Computed values

YC6 [#221], fixed YB6 cell
functional: DFT-PBEsol
density of states within about 0.2 eV of the Fermi level: 0.310 states/eV per atom

zinc-blende ZnS [#216]
functional: DFT-r2SCAN
volume: 19.5 Å³/atom
measured: volume 19.09 Å³/atom (diffraction)

ZnLa4HgSe8 [#82]
functional: PET-MAD-S 1.6 (machine-learned potential)
shear modulus (Hill average): 16.45 GPa
Young's modulus (Hill average): 43.93 GPa
elastic constant C11: 71.92 GPa
elastic constant C12: 21.28 GPa
elastic constant C13: 35.71 GPa
elastic constant C33: 73.87 GPa

HgRuP2 [#160]
functional: rev-vdW-DF2
density of states within about 0.2 eV of the Fermi level: 0.787 states/eV per atom
mean Fermi velocity: 3.760 10⁵ m/s

In2GaAs2Sb [#156]
functional: DFT-PBE
density of states within about 0.2 eV of the Fermi level: 0.084 states/eV per atom

PbSb2O6-type calcium metaantimonate [#162]
functional: GLLB-SC
electron effective mass: 0.50 m_e

ordered Cd0.75Zn0.25Se [#215], fixed Cd3ZnS4 cell
functional: r2SCAN+D3(BJ)
calculated band gap: 1.44 eV

lutetium tantalate [#13], +3% biaxial strain in (001), no Poisson relaxation
functional: DFT-PBE
mean in-plane stress, positive in tension: 9.436 GPa

SnGe4Si [Imm2], +2% biaxial strain in the (001) plane, other dimensions held
functional: DFT-PBEsol
mean distance to the nearest neighbour: 2.515 Å
shortest distance from Si to its first shell of neighbours: 2.478 Å
longest distance from Si to its first shell of neighbours: 2.596 Å

LiSbSe2 [#8]
functional: MACE-MPA-0+D3(BJ) (machine-learned potential)
bulk modulus: 39 GPa

boron nitride, 2D sheet, biaxial in-plane strain ε = +2%
functional: DFT-PBE
calculated band gap: 4.51 eV

Gd3InP3 [#62]
functional: PBE+U
calculated gap between filled and empty bands at the mesh's k-points, which can be wider than the band gap (0 if under 0.1 eV): 0.00 eV

ZrGe2O6 [C222], on the lattice of TiGe2O6
functional: DFT-PBE
remark: doubtful
mean distance to the nearest neighbour: 1.760 Å

Ta2V3Si [#194], under biaxial strain of +4.5% in the (0001) plane
functional: SevenNet-0 (machine-learned potential)
volume: 15.4 Å³/atom

CaTiO3 [P4mm]
functional: GW (G0W0@PBEsol)
calculated band gap: 4.33 eV
measured: CaTiO3 (perovskite): band gap 3.5 eV (approximate value)

ordered Hf0.5Zr0.5W2 [#216], under biaxial strain of +1.5% in the (001) plane
functional: MACE-MPA-0 (machine-learned potential)
energy relative to the unstrained cell: 8.163 meV/atom
mean in-plane stress, positive in tension: 4.620 GPa

ZnSn3O4 [#99]
functional: rev-vdW-DF2
lattice constant a: 3.869 Å
lattice constant c: 9.450 Å
density: 5.700 g/cm³
mean distance to the nearest neighbour: 2.157 Å
shortest distance from O to its first shell of neighbours: 2.007 Å
longest distance from O to its first shell of neighbours: 2.266 Å

ordered Cd0.5Zn0.5O [#160]
functional: MACE-MPA-0 (machine-learned potential)
volume: 14.6 Å³/atom

ordered Sn0.5Ge2.5N4 [#6], under biaxial strain of -1.2% in the (001) plane
functional: HSEsol
calculated band gap: 3.09 eV

NaScZr2O6 [Pmm2]
functional: DFT-PBEsol
volume: 13.8 Å³/atom

fcc elemental silver
functional: DFT-r2SCAN
bulk modulus: 104 GPa
measured: bulk modulus 100 GPa (fcc)

GeSb2Se2Te2 [#44]
functional: PET-OMAD-S (machine-learned potential)
volume: 28.4 Å³/atom

ordered In0.75Ga0.25P [#156], uniaxially strained by +2% along [1-100]
functional: DFT-r2SCAN
energy relative to the unstrained cell: 3.042 meV/atom
uniaxial stress, positive in tension: 2.012 GPa

AlBP2 [#164], fixed AlBAs2 cell
functional: PBE+D3(BJ)
density of states within about 0.2 eV of the Fermi level: 0.342 states/eV per atom

alpha-PbO2-type GeO2 [Pbcn]
functional: DFT-PBEsol
bulk modulus: 240 GPa
measured: bulk modulus 256 GPa (powder, diamond-anvil X-ray diffraction)

GaAlSe3 [#12]
functional: revPBE
calculated band gap: 0.23 eV

BaAlGe [#187], under biaxial strain of +2.25% in the (0001) plane
functional: DFT-r2SCAN
volume: 29.3 Å³/atom

TiMoN2 [#164]
functional: DFT-PBEsol
lowest optical phonon at the zone centre (negative if imaginary): 234.4 cm⁻¹

Y5Sb3 [P63/mcm]
functional: DFT-PBEsol
density of states within about 0.4 eV of the Fermi level: 0.763 states/eV per atom

spherocobaltite (cobalt(II) carbonate)
functional: DFT-PBE
lattice constant a: 4.686 Å
lattice constant c: 15.06 Å
density: 4.138 g/cm³
mean distance to the nearest neighbour: 1.461 Å
shortest distance from C to its first shell of neighbours: 1.296 Å
longest distance from C to its first shell of neighbours: 1.296 Å
measured: a = 4.68 Å (cobaltocalcite), density 4.24 g/cm³ (X-ray)

ZrSnSe4, sheet, +0.8% biaxial strain in its plane
functional: revPBE
calculated band gap: 0.00 eV

Nb4CN3 [Fmm2]
functional: DFT-PBEsol
calculated band gap: 0.00 eV